First-principles data

O5TaV (Pmn21); r2SCAN+D3(BJ); theoretical smallest direct gap: 2.206 eV
N4TiZr3 (Pmmm), -0.8% (010) biaxial strain; DFT (PBE); density of states within about 0.2 eV of the Fermi level: 0.377 states/eV per atom; energy relative to the unstrained cell: 2.876 meV/atom; mean in-plane stress, positive in tension: -4.861 GPa
AlInN3Sc (C2/m), -2.4% (100) biaxial strain; SevenNet-l3i5 (machine-learned potential); volume: 10.9 Å³/atom
2H-CuGaO2 (P63/mmc); DFT (PBE); volume: 11.6 Å³/atom [observed: CuGaO2 (R-3m): volume = 11.32 Å³/atom (diffraction)]
hexagonal close-packed aluminum; DFT (PBEsol) (remark: without LO-TO splitting); highest zone-center phonon: 309 cm-1
BiGeS7Sb3 (P3m1), at a pressure of 0.5 GPa; DFT-LDA; theoretical band gap: 0.30 eV
calcium metavanadate (Fm-3m); r2SCAN meta-GGA; volume: 11.3 Å³/atom
Au2BGaSi2 (P-6m2); PET-OMAD-S (machine-learned potential); volume: 16.1 Å³/atom
cubic lanthanum aluminate (Pm-3m); revPBE+D3(BJ); volume: 10.8 Å³/atom [observed: volume = 11.11 Å³/atom (diffraction)]
CoNiPt2 (P3m1); EAM (force field); bulk modulus: 217 GPa
PbSrCrBiSe6 (F-43m); SevenNet-l3i5 (machine-learned potential) (remark: without LO-TO splitting); highest zone-center phonon: 225 cm-1
B2 CuPd, -1% (001) biaxial strain; AM05; mean Fermi velocity: 3.876 10⁵ m/s; energy relative to the unstrained cell: 1.222 meV/atom; mean in-plane stress, positive in tension: -1.102 GPa
S2Se4Sn3, nanosheet, in-plane εxx = εyy = -0.8%; HSE06 hybrid DFT; theoretical band gap: 1.54 eV
AlGa3S6 (Cm); SevenNet-0 (machine-learned potential); volume: 19.6 Å³/atom
FeN2V (P-4m2); DFT (PBEsol); density of states within about 0.2 eV of the Fermi level: 0.771 states/eV per atom; mean Fermi velocity: 2.232 10⁵ m/s; spin polarisation near the Fermi level: -0.91 %; largest spin moment on one atom: 0.317 μB
As2B3GaN2 (Pmm2), at a pressure of 4 GPa; GLLB-SC; electron effective mass: 0.43 m_e
CdN2Si (R3m), -1% (0001) biaxial strain; DFT-LDA; energy relative to the unstrained cell: 2.781 meV/atom; mean in-plane stress, positive in tension: -3.063 GPa
gamma-silicon nitride (Fd-3m); DFT (PBE); density: 3.943 g/cm³; mean distance to the nearest neighbour: 1.817 Å; lattice constant a: 7.789 Å; mean distance from the Si site to its first shell of neighbours: 1.865 Å [observed: density = 4 g/cm³ (cubic spinel, X-ray density, X-ray diffraction), a = 7.738 Å (spinel-type high-pressure modification)]
TiSiC2 (P3m1); DFT-LDA; theoretical band gap: 0.89 eV
Cl5Na3Zn (I4/mcm); PET-OMat-S (machine-learned potential); volume: 24.3 Å³/atom
Sn3GeSi2N8 (Pm), -2.25% biaxial strain in the (001) plane; DFT (PBE); energy relative to the unstrained cell: 10.79 meV/atom; mean in-plane stress, positive in tension: -5.484 GPa
As2B3Sb (Imm2); WC; theoretical band gap: 0.90 eV
Cd3Mg3S4Se2 (P3m1); DFT (PBE); density: 3.734 g/cm³; mean distance to the nearest neighbour: 2.527 Å; lattice constant a: 4.179 Å; lattice constant c: 20.47 Å; mean distance from the Mg site to its 4 nearest neighbours: 2.529 Å
Ag2H (P-3m1); DFT-LDA; density of states within about 0.2 eV of the Fermi level: 0.137 states/eV per atom
BiO6Sn2Ta (I4/m); DFT-LDA; theoretical band gap: 1.04 eV
MoN2W (Imm2); r2SCAN meta-GGA; lattice constant a: 2.851 Å; lattice constant b: 11.44 Å; lattice constant c: 4.950 Å; density: 12.66 g/cm³; mean distance to the nearest neighbour: 2.165 Å; shortest distance from Mo to its first shell of neighbours: 2.166 Å
Ir2MgO4 (Fd-3m), (001) biaxial strain, ε∥ = +3%, ε⊥ = 0; DFT (PBEsol); electron effective mass: 0.35 m_e
CGe4PbSi4 (R3m), at a pressure of 4 GPa; GFN1-xTB (tight binding); density of states within about 0.2 eV of the Fermi level: 0.322 states/eV per atom
BFeW (Pnma); DFT (PBE); volume: 10.4 Å³/atom
GaN5Sc2Y2 (R3m), -1% (0001) biaxial strain; SevenNet-l3i5 (machine-learned potential); energy relative to the unstrained cell: 2.999 meV/atom; mean in-plane stress, positive in tension: -3.878 GPa
AlGaSb2 (R3m); PBE0@PBE; theoretical band gap: 1.47 eV
ideal beta-cristobalite germanium dioxide, -2% (110) biaxial strain; rigid-ion Morse (force field); energy relative to the unstrained cell: 8.931 meV/atom; mean in-plane stress, positive in tension: -3.412 GPa